DFT results

AM05 predicts that Na$_3$BiO$_4$ (space group P2/c) has a calculated largest spacing between adjacent energy levels near the Fermi level of 2.302 eV and a calculated energy separation between the highest filled and lowest empty states of 1.224 eV. In the lab, it shows a band gap of 2.61 eV (monoclinic, powder).
PET-OMAD-S (machine-learned potential) gives AlGa$_3$P$_2$As$_2$ (space group Pm) a polycrystalline transverse sound velocity of 3.056 km s⁻¹ and an elastic Debye temperature θ$_D$ of 364.2 K.
r2SCAN meta-GGA predicts that the (010) surface plane of Ni$_2$GeSi (space group Pmc2$_1$) (17.2 Å slab) has an average DOS within approximately ±0.2 eV of the Fermi level of 0.419 states/eV per atom.
DFT (PBE) gives the (010) surface plane of WTa$_3$O$_8$ (space group Cmmm) (3.5 Å slab) an average DOS within approximately ±0.2 eV of the Fermi level of 0.416 states/eV per atom.